## monoclinic ScPt2Si2 [C2/m]
HSE12 results
remark: without LO-TO splitting
highest-frequency Γ mode without LO–TO splitting: 465 1/cm

## orthorhombic H5NBr2 [Imm2]
vdW-DF3-opt2 results
remark: without LO-TO splitting
highest-frequency Γ mode without LO–TO splitting: 3170 1/cm

## tetragonal GaAl4Sb5 [I-4]
MACE-MPA-0 (machine-learned potential) results
remark: without LO-TO splitting
highest-frequency Γ mode without LO–TO splitting: 281 1/cm

## scheelite lutetium niobate, biaxially strained by +0.5% in the (001) plane
DFT-PBEsol results
remark: without LO-TO splitting
highest-frequency Γ mode without LO–TO splitting: 778 1/cm

## hexagonal chromium disilicide, -3% (0001) biaxial strain, out-of-plane dimension fixed
PET-MAD-S 1.6 (machine-learned potential) results
remark: without LO-TO splitting
highest-frequency Γ mode without LO–TO splitting: 508 1/cm
observed: CrSi2 (P6222): highest zone-centre phonon = 456 cm⁻¹ (the highest Raman-active mode, at 295 K, by Raman spectroscopy, on a single crystal)

## tetragonal CdHgZn2Se4 [P-42m], +1.5% shear deformation between [110] and [001]
DFT-PBEsol results
remark: without LO-TO splitting
highest-frequency Γ mode without LO–TO splitting: 203 1/cm

## tetragonal silver cadmium iodide [I-42m]
B3LYP+SOC results
remark: without LO-TO splitting
highest-frequency Γ mode without LO–TO splitting: 129 1/cm

## WP2 [C2/m]
DFT-PBEsol results
remark: without LO-TO splitting
highest-frequency Γ mode without LO–TO splitting: 487 1/cm
observed: highest zone-centre phonon = 508 cm⁻¹ (single crystal, Raman scattering)

## cubic ScRhZn4 [F-43m], +1.2% [001] uniaxial strain
DFT-PBEsol results
remark: without LO-TO splitting
highest-frequency Γ mode without LO–TO splitting: 345 1/cm

## hexagonal BaAg2Sn3 [P6/mmm]
DFT-HSE06 results
remark: without LO-TO splitting
highest-frequency Γ mode without LO–TO splitting: 157 1/cm

## Cd3ZnTe3S [Pmm2], +1% uniaxial strain along [001]
DFT-r2SCAN results
remark: without LO-TO splitting
highest-frequency Γ mode without LO–TO splitting: 254 1/cm

## L21 TiFe2Si
PET-OMat-S (machine-learned potential) results
remark: without LO-TO splitting
highest-frequency Γ mode without LO–TO splitting: 335 1/cm